## zinc-blende magnesia, (1 1 0) slab, t<sub>film</sub> = 21.2 Å
revPBE results
electron affinity: 2.2 eV
measured: MgO (Fm-3m): electron affinity = 1 eV

## Pt<sub>6</sub>Si<sub>2</sub>Ge (space group P-6)
PET-OMat-S (machine-learned potential) results
remark: doubtful: the cell and its end members may not have kept one structure
energy of mixing from Pt2Si and Pt2Ge in the P-62m structure: -8.109 meV/atom

## W<sub>2</sub>MoSe<sub>3</sub>Te<sub>3</sub>, two-dimensional crystal
HSE06 hybrid DFT results
remark: doubtful: it includes the strain energy of another functional's geometry
energy of mixing from WSeTe and MoSeTe as such sheets: -1.958 meV/atom

## indium monosulfide (space group P6<sub>3</sub>/mmc), two-dimensional crystal, N = 2 layers
PBE+D3(BJ) results
mean electron mass: 0.22 electron masses

## AlGa<sub>2</sub>InO<sub>6</sub> (space group R3), Al-site Pb, 1 of 4 replaced
LAK results
remark: doubtful: it includes the strain energy of another functional's geometry
substitution energy: 7.0 eV

## SnSiGe2 (space group Pm), Al substituting for Si (site 1 of 3), 1 in 6
r2SCAN+rVV10 results
density of states within about 0.4 eV of the Fermi level: 0.132 states/eV per atom

## tetragonal gamma-lithium aluminum oxide, (0 0 1) slab, t<sub>film</sub> = 7.8 Å
HSE06@PBE results
calculated smallest direct gap: 5.461 eV

## nickel monosilicide (space group Pmmn), (0 1 0) slab, t<sub>film</sub> = 11.4 Å
BLYP results
surface energy: 1.0 J/m²

## α-strontium disilicide
LAK results
remark: doubtful: it includes the strain energy of another functional's geometry
energy of formation: -0.3 eV per atom
measured: SrSi2 (I41/amd): formation enthalpy = -120.9 kJ/mol (298 K, Knudsen effusion mass spectrometry and weight loss)

## Sn3Ge3H2, sheet
PBEsol+D3 results
density of states within about 0.2 eV of the Fermi level: 0.050 states/eV per atom

## YbNaS<sub>2</sub> (space group R-3m), (11-20) slab, t<sub>film</sub> = 5.9 Å
DFT (PBE) results
mean distance to the nearest neighbour: 2.657 Å
distance between the film's outermost nuclei: 3.981 Å
shortest distance between two atoms: 2.557 Å

## PdSr<sub>2</sub>O<sub>3</sub> (space group Immm), (0 0 1) slab, t<sub>film</sub> = 6.4 Å
rev-vdW-DF2 results
surface energy: 0.8 J/m²